Computed values

At the DFT (r2SCAN) level, Pb<sub>3</sub>Cd<sub>3</sub>S<sub>2</sub>Se<sub>4</sub> (#99) (-0.8% biaxial strain in the (110) plane) shows an a of 4.193 Å, a cell length c of 17.25 Å, a density of 7.328 g/cm^3, an average nearest-neighbor distance of 2.766 Å, a d<sub>min</sub>(Pb–first shell) of 2.808 Å and an ε<sub>zz</sub> (z normal to the (110) plane) of 0.306 %.
At the PBE+D3(BJ) level, Sn<sub>2</sub>Mo<sub>2</sub>S<sub>7</sub>Se (#156) (+1% uniaxial strain along [11-20]) shows an a of 3.369 Å, a cell length c of 24.09 Å, a density of 5.106 g/cm^3, an average nearest-neighbor distance of 2.511 Å, a d<sub>min</sub>(Mo–first shell) of 2.450 Å and a maximum distance from Mo to its first-shell neighbors of 2.463 Å.
According to DFT (PBE), NiZrF<sub>6</sub> (#225) has an a of 8.077 Å, a density of 3.327 g/cm^3 and an average nearest-neighbor distance of 2.017 Å.
According to DFT-LDA, Mn<sub>2</sub>HfTiO<sub>6</sub> (#146) (-1% biaxial strain in the (0001) plane) has an a of 5.075 Å, a cell length c of 14.10 Å, a density of 6.846 g/cm^3, an average nearest-neighbor distance of 1.963 Å, a d<sub>min</sub>(O–first shell) of 1.913 Å and a maximum distance from O to its first-shell neighbors of 2.196 Å.
According to DFT (PBEsol), GaAlO3 (R3) has an a of 4.907 Å, a cell length c of 13.83 Å, a density of 5.000 g/cm^3 and an average nearest-neighbor distance of 1.881 Å.
According to DFT (r2SCAN), In<sub>6</sub>AlAs<sub>7</sub> (#8) (-0.8% uniaxial strain along [100]) has an a of 18.47 Å, a b of 4.287 Å, a cell length c of 10.47 Å, a density of 5.347 g/cm^3, an average nearest-neighbor distance of 2.587 Å and a d<sub>min</sub>(In–first shell) of 2.627 Å.
According to DFT (PBE), orthorhombic Ti4MoCN4 (Imm2, #44) (+2.25% uniaxial strain along [010]) has an a of 3.003 Å, a b of 4.366 Å, a cell length c of 15.15 Å, a density of 5.944 g/cm^3, an average nearest-neighbor distance of 2.121 Å and a d<sub>min</sub>(Mo–first shell) of 2.158 Å.
At the DFT (PBEsol) level, gallium(III) sulfide (Ga<sub>2</sub>S<sub>3</sub>) (#167) shows an a of 6.126 Å, a cell length c of 16.57 Å and a density of 4.359 g/cm^3. In the lab, Ga2S3 (Cc) shows a density of 3.7 g/cm³.
At the DFT (PBEsol) level, SnPtTe<sub>4</sub> (#10) (+1.2% uniaxial strain along [010]) shows an a of 5.364 Å, a b of 4.180 Å, a cell length c of 7.236 Å, a density of 8.435 g/cm^3, an average nearest-neighbor distance of 2.763 Å and a d<sub>min</sub>(Te–first shell) of 2.718 Å.
At the DFT (r2SCAN) level, ZrTi<sub>3</sub>Si<sub>2</sub>Ge<sub>2</sub> (#6) (-1.5% biaxial strain in the (001) plane) shows an a of 5.083 Å, a b of 3.615 Å, a cell length c of 7.364 Å, a density of 5.708 g/cm^3, an average nearest-neighbor distance of 2.516 Å and a d<sub>min</sub>(Ge–first shell) of 2.442 Å.
At the DFT (PBE) level, MgSb2O6 (P42/mnm) (-1.5% biaxial strain in the (001) plane) shows an a of 4.657 Å, a cell length c of 9.466 Å, a density of 5.887 g/cm^3, an average nearest-neighbor distance of 2.007 Å, a d<sub>min</sub>(Sb–first shell) of 1.998 Å and a maximum distance from Sb to its first-shell neighbors of 2.020 Å. When unstrained MgSb2O6 (bystromite (tetragonal), P42/mnm) is measured, a = 4.653, c = 9.238 Å (300 K, powder XRD full-profile refinement). When unstrained MgSb2O6 (bystromite, P42/mnm) is measured, the density is 5.7 g/cm³.
At the DFT (PBEsol) level, ZrMnSi (#62) (spins ferromagnetic) shows an a of 6.533 Å, a b of 3.648 Å, a cell length c of 7.550 Å, a density of 6.432 g/cm^3 and an average nearest-neighbor distance of 2.479 Å.
According to DFT (PBE), zinc-blende ZnS (F-43m) (at 6 GPa) has an a of 5.318 Å, a density of 4.303 g/cm^3, an average nearest-neighbor distance of 2.303 Å, a d<sub>min</sub>(S–first shell) of 2.303 Å, a maximum distance from S to its first-shell neighbors of 2.303 Å and a relative volume change of -7.167 %. In the lab, ZnS (zinc blende, F-43m) at ambient pressure shows a = 5.42 Å (300 K). In the lab, ZnS (β, F-43m) at ambient pressure shows a density of 4.09 g/cm³ (300 K).
At the DFT (PBEsol) level, defect chalcopyrite zinc indium selenide (-2% biaxial strain in the (001) plane) shows an a of 5.562 Å, a cell length c of 11.73 Å, a density of 5.590 g/cm^3, an average nearest-neighbor distance of 2.491 Å, a d<sub>min</sub>(Se–first shell) of 2.449 Å and a maximum distance from Se to its first-shell neighbors of 2.604 Å. In the lab, unstrained ZnIn2Se4 (I-4) shows a = 5.71 Å. In the lab, unstrained ZnIn2Se4 (defect chalcopyrite, I-4) shows a density of 5.44 g/cm³.
At the DFT (r2SCAN) level, In4Al2As5Sb (Cm) (-1% biaxial strain in the (100) plane) shows an a of 14.18 Å, a b of 4.234 Å, a cell length c of 11.97 Å, a density of 5.146 g/cm^3, an average nearest-neighbor distance of 2.527 Å and a d<sub>min</sub>(As–first shell) of 2.435 Å.
At the PBE+U level, Li<sub>2</sub>Mn<sub>3</sub>VO<sub>8</sub> (#36) shows an a of 6.024 Å, a b of 9.972 Å and a cell length c of 9.623 Å.